Crystal & Symmetry & System & experiment & Functional & Remark & Result \\
\hline
ordered HgI0.25Cl1.75 & Pm & - & - & LDA & - & enthalpy of formation -0.68 eV/atom \\
Mo5Ge3 & I4/mcm & - & - & PBEsol & - & enthalpy of formation -0.17 eV/atom \\
In2O3 & R-3c & at p = 15 GPa & In2O3 (R-3c) at ambient pressure: volume 12.61 Å³/atom (diffraction) & PBEsol & - & cell volume per atom 11.7 Å^3/atom \\
tetragonal BaFe2As2 & I4/mmm & +1% (001) biaxial strain & - & PBE & - & average DOS within approximately ±0.2 eV of the Fermi level 0.571 states/eV per atom \\
wurtzite GaP & P63mc & - & GaP (F-43m): bulk modulus 88 GPa (293 K) & PBEsol & - & incompressibility 84 GPa \\
MnCdZn2O4 & Pm & - & - & MACE-MPA-0 (machine-learned potential) & - & arithmetic mean of the Voigt and Reuss shear moduli 29.18 GPa; E_Hill 80.65 GPa; Poisson's ratio (Hill) 0.382; polycrystalline P-wave velocity 5.317 km/s; polycrystalline transverse sound velocity 2.324 km/s; θ_D from elastic constants 324.8 K \\
CoPt2NiSi4 & Pm & -2% [001] uniaxial strain & - & MACE-MPA-0 (machine-learned potential) & - & cell volume per atom 13.5 Å^3/atom \\
ordered Hf0.2Zr0.8S2 & R-3m & - & - & PBE & - & density 4.691 g cm⁻³; nearest-neighbor distance averaged over all atoms 2.702 Å; lattice parameter a 4.420 Å; unit-cell parameter c 54.24 Å; average of the 4 shortest interatomic distances from the S site 2.708 Å \\
VSi3 & Pm-3n & - & - & PW91 & - & enthalpy of formation 0.10 eV/atom \\
AlB3As4 & Imm2 & at p = 1.5 GPa & - & r2SCAN+D3(BJ) & doubtful: the average over energy may be far from the value at the Fermi level itself, and can even change the other way & average DOS within approximately ±0.4 eV of the Fermi level 0.138 states/eV per atom \\
Si3P4 & P63 & - & - & HSE06 & - & calculated direct band gap 1.266 eV \\
Ta3W3C4 & P3m1 & - & - & MACE-MPA-0 (machine-learned potential) & - & lowest optical-branch frequency at the BZ center (negative for an imaginary mode) 21.29 1/cm \\
PbBi2TiO6 & R3 & - & - & LDA+U & - & calculated direct band gap 2.171 eV \\
NbVC & P4/nmm & - & - & r2SCAN & - & enthalpy of formation -0.58 eV/atom \\
ordered Sn0.875Si0.125 & P3m1 & +0.75% (0001) biaxial strain & - & r2SCAN & - & lattice parameter a 4.575 Å; unit-cell parameter c 14.86 Å; density 5.298 g cm⁻³; nearest-neighbor distance averaged over all atoms 2.764 Å; distance from silicon to the closest atom in its first coordination shell 2.633 Å; longest Si–neighbour distance in the first coordination sphere 2.744 Å \\
Pt4GeV & P-6m2 & -2.4% (0001) biaxial strain & - & AM05 & - & cell volume per atom 14.4 Å^3/atom \\
Pt2Si & P63/mmc & at p = 8 GPa & Pt2Si (I4/mmm) at ambient pressure: volume 15.49 Å³/atom (diffraction) & PBEsol & - & cell volume per atom 14.0 Å^3/atom \\
Mo3CrN4 & P2/m & +1% (001) biaxial strain & - & PBE & doubtful & cell volume per atom 9.8 Å^3/atom \\
ScBN2 & I41/amd & at p = 5 GPa & - & PBE & - & cell volume per atom 9.8 Å^3/atom \\
CoPt3Ni4Si8 & Pm & - & - & PET-OMat-S (machine-learned potential) & - & cell volume per atom 13.4 Å^3/atom \\
Re6CdGeC2 & P4/mmm & - & - & PBEsol & - & average DOS within approximately ±0.2 eV of the Fermi level 0.925 states/eV per atom \\
PbSnSe2 & Pmm2 & - & - & PBE & - & lowest optical-branch frequency at the BZ center (negative for an imaginary mode) -44.51 1/cm \\
AuSn2Sb2 & P-3m1 & at p = 2 GPa & - & PBE & doubtful & unit-cell parameter c 25.89 Å \\
AlNbO4 & P21 & - & - & PBE & - & calculated direct band gap 2.721 eV \\
TiWAlC & P63mc & - & - & PBE & - & average DOS within approximately ±0.4 eV of the Fermi level 0.398 states/eV per atom \\
Cd3ZnSe4 & P21 & +0.5% uniaxial strain along [001] & - & PBE & - & harmonic mean of the directional hole effective masses 0.219 m₀; total energy per atom referenced to zero strain 0.092 meV/atom; longitudinal stress in uniaxial tension (+) or compression (−) 0.208 GPa \\
ordered Sn2.5Ge0.5C2 & Imm2 & - & - & PBE & - & calculated band gap 0.00 eV \\
BaAlSi & P-6m2 & -1.5% (0001) biaxial strain & - & r2SCAN & - & cell volume per atom 27.2 Å^3/atom \\
MgO & P42/mnm & - & - & BLYP & - & lowest optical-branch frequency at the BZ center (negative for an imaginary mode) 112.7 1/cm \\
Ag2Cu2Al & R3m & +1.6% (0001) biaxial strain & - & EAM (force field) & - & cell volume per atom 15.4 Å^3/atom \\
VHfNbO6 & Cm & - & - & PET-OMat-S (machine-learned potential) & - & lowest optical-branch frequency at the BZ center (negative for an imaginary mode) -89.48 1/cm \\
CaMg2Bi2 & P-3m1 & - & - & SevenNet-l3i5+D3(BJ) (machine-learned potential) & - & arithmetic mean of the Voigt and Reuss shear moduli 14.99 GPa; E_Hill 39.93 GPa; elastic tensor component C11 59.70 GPa; elastic tensor component C12 33.35 GPa; elastic tensor component C13 27.76 GPa; elastic tensor component C33 59.45 GPa \\